Calculated properties

crystal & symmetry & system & theory & remark & result & experiment \\
\hline
Cs$_2$LiFeCl$_6$ & Fm-3m & - & MS-PBEl & not the ground state; doubtful & hole effective mass (harmonic mean over directions) 1.287 m₀ & - \\
ordered Mo$_{0.5}$W$_{0.5}$Ni$_2$Si$_3$ & Pm & - & PET-OMat-S (machine-learned potential) & - & V/N 13.0 Å³ per atom & - \\
HgZnSn2Sb4 & I-4 & - & hybrid DFT (HSE06) & - & calculated energy gap between occupied and unoccupied states 0.066 eV & - \\
Mo$_3$CP & Cmcm & - & HISS & - & calculated band gap 0.00 eV & - \\
ZrTa$_2$WC$_4$(100) & I-4m2 & film 6.7 angstroms in thickness & DFT (r2SCAN) & - & surface energy γ 1.50 J/m^2 & - \\
Cs$_2$AuH$_5$ & I4mm & - & SevenNet-l3i5 (machine-learned potential) & - & lowest zone-centre optic mode frequency (negative when imaginary) 44.18 cm⁻¹ & - \\
ordered ScSe$_{0.5}$S$_{0.5}$(11-20) & P6$_3$/mmc & film 3.7 angstroms in thickness & DFT (LDA) & doubtful: it includes the strain energy of another functional's geometry & surface energy γ 1.05 J/m^2 & - \\
MgMnSe$_2$O$_8$ & I-4m2 & neutral Mg$_{Se}$ (site 2 of 2), 36-atom simulation cell & DFT (r2SCAN) & - & calculated largest energy gap near the Fermi level 0.770 eV; calculated energy gap between occupied and unoccupied states 0.519 eV & - \\
ordered Ag$_2$Si$_{0.5}$Ge$_{0.5}$Te$_3$ & Cm & - & DFT (r2SCAN) & - & alloy formation enthalpy from the Imm2 parent compounds Ag$_2$GeTe$_3$ and Ag$_2$SiTe$_3$ -1.313 meV per atom & - \\
KCuHfS$_3$ & Cmcm & - & PET-OMat-S (machine-learned potential) & - & V/N 21.7 Å³ per atom & - \\
TiAl3-type Pd$_3$In & I4/mmm & Ag$_{In}$, substitution level 1/8 & DFT (r2SCAN) & - & DOS within ~0.4 eV of E$_F$ 0.590 states/eV per atom & - \\
ScAgZn$_2$ & F-43m & neutral Va$_{Sc}$, 32-atom cell, μ$_i$ = μ$_i$(pure element) & hybrid DFT (HSE06) & doubtful: it includes the strain energy of another functional's geometry & E$_{form}$ 0.68 eV & - \\
GaSe (gallium monoselenide) & P-6m2 & - & DD-PBE0 & - & calculated largest energy gap near the Fermi level 1.739 eV; calculated energy gap between occupied and unoccupied states 1.739 eV & band gap = 2.1 eV (layered bulk, photoluminescence) \\
ScHfP2 & R-3m & - & optPBE-vdW & - & DOS within ~0.2 eV of E$_F$ 0.362 states/eV per atom; average electron speed at the Fermi level 6.653 10⁵ m/s & - \\
Co3Cu5 & R-3m & (11-20) surface, 4.9 Å film & DFT (r2SCAN) & - & calculated band gap 0.00 eV & - \\
CoPSe & P21/c & - & HISS & - & conduction-band effective mass 0.66 m₀ & - \\
Sc$_3$Au$_2$Al$_2$Zn$_2$ & Cm & - & hybrid DFT (HSE06) & doubtful: it includes the strain energy of another functional's geometry & alloy formation enthalpy from the C2/m parent compounds Sc$_3$Au$_2$Zn$_4$ and Sc$_3$Au$_2$Al$_4$ -10.08 meV per atom & - \\
Ca2Au3Bi & P6/mmm & Ti substituting for Ca (next to 12 Au and 2 Ca), 1 in 12 & DFT (r2SCAN) & - & electron spin polarization in an energy window around E$_F$ 2.42 %; largest single-site spin moment (m$_{max}$) 1.217 μB & - \\
Au$_3$Ag$_2$In$_2$(110) & C2/m & film 7.6 angstroms in thickness & DFT (r2SCAN) & - & work function 4.34 eV & - \\
BaSr$_3$Pd & Pm-3m & Rb$_{Ba}$, substitution level 1/8 & optB88-vdW & - & DOS within ~0.4 eV of E$_F$ 0.826 states/eV per atom & - \\
SnAu2InBi & P3m1 & - & DFT (r2SCAN) & - & ΔH$_f$ -0.03 eV atom⁻¹ & - \\
Zr$_3$SnN(100) & Cmcm & film 5.1 angstroms in thickness & DFT (r2SCAN) & - & work function 3.47 eV & - \\
TiIrP & P31m & C$_{P}$ (9-fold site), substitution level 1/9 & SCAN+rVV10 & - & substitution energy E$_{sub}$ 2.72 eV & - \\
BaSrPdAg(110) & F-43m & film 16.2 angstroms in thickness & MS1 & doubtful: it includes the strain energy of another functional's geometry & surface energy γ 0.43 J/m^2 & - \\